Lattice constant c, by material and method

ThIrGa (P-62m)
- calculated, DFT-r2SCAN: 4.088 Å
- measured: 4.074 Å (Fe2P type, along c)

NpAs2 (P4/nmm)
- calculated, DFT-PBEsol: 7.913 Å
- measured: 8.137 Å (diffraction)
- measured: 8.115 Å (ZrSiS type)

CdI2 (R3m)
- calculated, PBE+D3(BJ): 122.5 Å
- measured: 123.03 Å (diffraction)

Ba2Mn3Sb2O2 (I4/mmm)
- calculated, DFT-PBEsol: 21.25 Å
- measured: 20.78 Å (tetragonal layered 2322-type, single crystal, 6 K, single-crystal neutron diffraction)

CaPd2As2 (I4/mmm)
- calculated, DFT-PBEsol: 10.14 Å
- calculated, DFT-PBE: 10.26 Å
- calculated, DFT-r2SCAN: 10.24 Å
- measured: 10.102 Å
- measured: 10.088 Å (ThCr2Si2-type, collapsed tetragonal, powder XRD)

Sc6RuTe2 (P-62m)
- calculated, DFT-r2SCAN: 3.847 Å
- measured: 3.835 Å (polycrystal, 1.5 K, neutron diffraction)

body-centered tetragonal In
- calculated, DFT (LDA): 4.908 Å
- calculated, DFT-r2SCAN: 4.844 Å
- calculated, PBE0: 4.876 Å
- calculated, DFT-PBE: 4.591 Å
- calculated, DFT-HSE06: 4.852 Å
- measured: 4.946 Å (tetragonal)
- measured: 4.95 Å (A6, body-centred tetragonal cell)
- measured: 4.951 Å

Mn5B2Si (I4/mcm)
- calculated, DFT-PBEsol: 10.13 Å
- calculated, DFT-r2SCAN: 10.41 Å
- calculated, DFT-PBE: 10.28 Å
- measured: 10.44 Å (powder)

Na5CuO2S (P4/mmm)
- calculated, DFT-r2SCAN: 8.107 Å
- measured: 8.192 Å (diffraction)

AlB2-type WB2
- calculated, DFT-PBEsol: 3.317 Å
- calculated, DFT-r2SCAN: 3.354 Å
- calculated, DFT-PBE: 3.361 Å
- measured: 3.05 Å (AlB2 type)

trirutile Ta2VO6
- calculated, DFT-PBE: 9.111 Å
- calculated, PBE+U: 9.242 Å
- measured: 9.129 Å (diffraction)

α-HgI2 (P42/nmc)
- calculated, rev-vdW-DF2: 12.44 Å
- calculated, PBE+D3(BJ): 12.35 Å
- calculated, r2SCAN+D3(BJ): 12.56 Å
- measured: 12.36 Å (red, HgI2 type (C13))
- measured: 12.38 Å (C13 type)
- measured: 12.45 Å (red, tetragonal (C13))